Task: estimate the PBEsol result for the (100) facet of BaCo<sub>2</sub>Ge<sub>2</sub> in I4/mmm (thickness t = 4.0 Å).
Answer: work function 4.51 eV

Q: What does SevenNet-0 (machine-learned potential) give for a neutral Se-on-Te antisite (next to 3 Hg and 1 Zn) in Hg3Zn3Se2Te4 in Cm (36-atom cell, from the pure elements)?
A: The defect formation energy is -0.14 eV.

Q: What does r2SCAN give for HfZrO in P2/m?
A: The density of states within about 0.4 eV of the Fermi level is 0.267 states/eV per atom.

Task: estimate the r2SCAN result for a neutral Mo antisite on the Zr site (MoZr) (site 2 of 2) in Hf<sub>2</sub>Zr<sub>2</sub>MoC<sub>5</sub> in R3m (relative to the pure elements, supercell of 30 atoms).
Answer: defect formation energy 2.22 eV

Task: estimate the HSE06 result for Ba<sub>3</sub>LaO<sub>4</sub> in I4/mmm (remark: doubtful: it includes the strain energy of another functional's geometry).
Answer: energy of formation -2.60 eV per atom

Q: What does PBEsol give for the (100) surface of PrMnGe in P4/nmm (8.0 Å film)?
A: The work function is 2.91 eV.

Task: estimate the HSE06 result for the (11-20) facet of CsSrBiBr<sub>6</sub> in P312 (thickness t = 3.8 Å).
Answer: ionization potential 7.10 eV

Q: What does PBEsol+DMFT give for BaCuO2 in P4/mmm?
A: The largest lasting moment of a d shell in the paramagnet is 0.098 μB and the largest instantaneous moment of a d shell is 0.673 μB.

Task: estimate the r2SCAN+SOC result for TiTaWAl in P4mm.
Answer: energy of formation -0.25 eV per atom

Q: What does PBEsol give for a neutral Se vacancy defect (VSe) (site 1 of 3) in Pb<sub>4</sub>Sn<sub>2</sub>Se<sub>3</sub>Te<sub>3</sub> in P1 (relative to the pure elements, supercell of 24 atoms)?
A: The defect formation energy is 2.23 eV.

Q: What does PBEsol give for the (100) facet of Mg<sub>2</sub>Sn<sub>5</sub> in P4/mbm (thickness t = 10.4 Å)?
A: The mean distance to the nearest neighbour is 3.042 Å, the distance between the film's outermost nuclei is 9.397 Å and the shortest distance between two atoms is 3.004 Å.

Task: estimate the PBEsol result for the (100) facet of Cs<sub>2</sub>PdH<sub>4</sub> in P4<sub>2</sub>/mnm (thickness t = 12.2 Å).
Answer: electron affinity 1.34 eV

Q: What does vdW-DF2 give for Cd<sub>2</sub>Hg<sub>2</sub>SeTe<sub>3</sub> in P-4m2?
A: The energy of formation is -0.24 eV per atom.

Task: estimate the HSE06 result for a neutral La vacancy (12-fold site) in La2Zn2Al3 in P21/m (28-atom cell).
Answer: density of states within about 0.4 eV of the Fermi level 0.488 states/eV per atom

Q: What does PET-OMat-S (machine-learned potential) give for Ba<sub>4</sub>Au<sub>3</sub> in R-3m?
A: The energy of formation is -0.60 eV per atom.

Experiment gives MoNi4 (I4/m) a volume of 11.66 Å³/atom (diffraction).
Task: estimate the OFR2 result for D1a MoNi<sub>4</sub>.
Answer: volume 11.2 Å³ per atom

Task: estimate the HSE06 result for Mg<sub>3</sub>Hf<sub>3</sub>Zr in P6<sub>3</sub>/m.
Answer: calculated band gap 0.00 eV

Task: estimate the HISS result for a N substitutional on O (NO) (next to 2 Ir and 1 Ru) in RuIrO<sub>4</sub> in Cmmm (on 1 of 16 sublattice sites).
Answer: density of states within about 0.4 eV of the Fermi level 0.242 states/eV per atom

Q: What does PET-OMat-S (machine-learned potential) give for ScCuSnSe2Te in Cmcm?
A: The energy of formation is -0.77 eV per atom.

Q: What does PBEsol give for a neutral Hf vacancy defect (VHf) in Hf<sub>2</sub>Fe<sub>2</sub>Zn in P4/mbm (relative to the pure elements, supercell of 30 atoms)?
A: The defect formation energy is 2.13 eV.

Task: estimate the MS2 result for L12 TiRh<sub>3</sub>.
Answer: density of states within about 0.4 eV of the Fermi level 0.788 states/eV per atom

Q: What does HSE03 give for the (110) surface of La3FeC3 in Cmcm (13.4 Å film) (remark: doubtful: it includes the strain energy of another functional's geometry)?
A: The surface energy is 1.59 J/m².

Q: What does PBEsol give for Sc<sub>4</sub>SnSe<sub>2</sub>S in Imma?
A: The energy of formation is -1.46 eV per atom.

Task: estimate the PBEsol result for IrNi in R-3m.
Answer: density of states within about 0.4 eV of the Fermi level 1.529 states/eV per atom